Simulation summary

Q: What does r2SCAN+rVV10 give for Sc2SeO5 (Aem2)?
A: The m_e* is 1.45 m₀.

Q: What does EAM (force field) give for CoCuAl (P3m1)?
A: The wavenumber of the lowest-lying optical phonon at the Brillouin zone centre (negative if imaginary) is 51.65 cm-1.

Task: estimate the DFT (PBEsol) result for Lu6TeO12 (R-3).
Answer: compression modulus 160 GPa

Q: What does DFT (PBEsol) give for Cd2ZnS2Se (Cmc21)?
A: The calculated bandgap energy is 1.12 eV.

Task: estimate the DFT (r2SCAN) result for Pb2CrWO6 (Fm-3m).
Answer: net magnetic moment μ 0.20 μB/atom

Q: What does hybrid DFT (HSE06) give for SrLiBi (P-6m2)?
A: The V/N is 30.3 A^3/atom.

Q: What does AM05 give for Ta2MoOs (Fm-3m) (biaxially strained by +4.5% in the (111) plane, cell otherwise fixed)?
A: The mean density of states in a window of roughly ±0.2 eV centred on E_F is 0.270 states/eV per atom and the avg. Fermi velocity v_F is 4.454 10⁵ m/s.

Task: estimate the DFT (PBEsol) result for URuSb2 (P4/nmm).
Answer: formation energy from the elements -0.28 eV/atom

Q: What does DFT (PBEsol) give for TeSe3O (P1) (biaxially strained by +1.5% in the (001) plane)?
A: The lattice constant a is 4.121 Å, the unit cell dimension b is 6.334 Å, the unit cell dimension c is 9.705 Å, the density is 5.162 g/cm^3, the nearest-neighbor distance averaged over all atoms is 2.237 Å and the shortest bond length from Se to its first coordination sphere is 2.329 Å.

Q: What does MACE-MPA-0 (machine-learned potential) give for CoPd2NiSi4 (Pm)?
A: The formation energy from the elements is -0.51 eV/atom.

Experimentally, SiS2 (Ibam) has b = 9.545 Å (structure determination, on the paper's own axes).
Q: What does HSE06+D3 give for orthorhombic SiS2 (+1% [001] uniaxial strain) (remark: doubtful: two programs disagree under rev-vdW-DF2)?
A: The unit cell dimension b is 10.14 Å.

Q: What does PBEsol+SOC give for ZrPt6Cu (P4/mmm) (at 16 GPa)?
A: The mean density of states in a window of roughly ±0.2 eV centred on E_F is 0.805 states/eV per atom.

Q: What does PET-OMAD-S (machine-learned potential) give for Y4Al3N7 (R3m)?
A: The Hill shear modulus is 97.53 GPa, the Hill Young's modulus E_H is 248.8 GPa, the C11 is 314.7 GPa, the C12 is 133.2 GPa, the C13 is 92.60 GPa and the C33 is 395.7 GPa.

Q: What does hybrid DFT (HSE06) give for LaAlF6 (Fm-3m) (uniaxial [110] strain of +2%, laterally clamped)?
A: The calculated lowest direct band-gap energy E_dir is 9.160 eV, the strain-induced change in total energy is 2.836 meV atom⁻¹ and the tension-positive uniaxial stress is 2.531 GPa.

Task: estimate the PET-OMAD-S (machine-learned potential) result for La3Cu3Bi4 (I-43d) (+1% [110] uniaxial strain).
Answer: strain-induced change in total energy 0.623 meV atom⁻¹ and tension-positive uniaxial stress 0.824 GPa

Task: estimate the DFT (PBE) result for V8MnAu2Al (Pmmm).
Answer: V/N 14.2 A^3/atom